Calculated properties

PBE run on villiaumite (sodium fluoride) finished: ΔH_f = -2.71 eV per atom; vs experiment: formation enthalpy = -573.6 kJ/mol (villiaumite, 298 K)
LAK run on half-Heusler HfPdSn [No. 216] finished: ΔH_f = -0.59 eV per atom
PBE run on niobium triselenide (NbSe₃) [No. 11] finished: ΔH_f = -0.68 eV per atom
revPBE+D3 run on cubic disodium tungstate finished: ΔH_f = -2.14 eV per atom; vs experiment: formation enthalpy = -370.2 kcal/mol, or -2.293 eV/atom (298 K)
PBE run on cubic Laves phase Fe₂Y finished: ΔH_f = -0.07 eV per atom
PBE run on spinel mercury chromium sulfide finished: ΔH_f = -0.58 eV per atom
PBE0 run on chalcopyrite AgFeSe₂ finished: ΔH_f = -0.41 eV per atom
HSE06 run on InPd [No. 221] finished: ΔH_f = -0.69 eV per atom; vs experiment: formation enthalpy = -122.8 kJ/mol (powder, 320 K, liquid-tin solution calorimetry)